revPBE+D3 gives nickel monoboride (space group No. 63) a unit-cell parameter a of 2.890 Å, a lattice parameter b of 7.293 Å and a lattice parameter c of 2.942 Å. In the lab, it shows a = 2.925, b = 7.396, c = 2.966 Å (diffraction, on the paper's own axes).
MS2 predicts that RbPSe₆ (space group No. 29) has a unit-cell parameter a of 12.018 Å, a lattice parameter b of 6.993 Å and a lattice parameter c of 11.425 Å. As measured, it has a = 11.776, b = 6.858, c = 11.46 Å (293 K, diffraction, on the paper's own axes).
vdW-DF3-opt2 predicts that alpha-BiBO (space group No. 5) has a unit-cell parameter a of 7.239 Å, a lattice parameter b of 4.856 Å, a lattice parameter c of 6.525 Å and an angle between the a and c axes of 104.72 degrees. Measurements on it find a = 7.116, b = 4.993, c = 6.508 Å (monoclinic, crystal structure from earlier work, on the paper's own axes).
MS2 predicts that Hf3Ge2 (space group P4/mbm) has a unit-cell parameter a of 7.072 Å and a lattice parameter c of 3.642 Å. Experiment gives it a = 7.06, c = 3.72 Å (U3Si2 type).
AM05 gives orthorhombic silver(I) chromate a unit-cell parameter a of 10.041 Å, a lattice parameter b of 6.910 Å and a lattice parameter c of 5.526 Å. When it is measured, a = 10.065, b = 7.013, c = 5.538 Å (powder X-ray diffraction, on the paper's own axes).
hybrid DFT (HSE06) gives AlH3 (space group R-3c) a unit-cell parameter a of 4.422 Å and a lattice parameter c of 11.752 Å. In the lab, AlH3 (R-3c) shows a = 4.449, c = 11.804 Å (powder).
optB88-vdW predicts that hcp holmium (space group No. 194) has a unit-cell parameter a of 3.556 Å and a lattice parameter c of 5.532 Å. Experiment gives Ho (P63/mmc) a = 3.58, c = 5.62 Å (hcp, 298 K).
DFT (PBE) predicts that brucite (magnesium dihydroxide) has a unit-cell parameter a of 3.191 Å and a lattice parameter c of 4.832 Å. Experimentally, Mg(OH)2 (P-3m1) has a = 3.14 Å (brucite).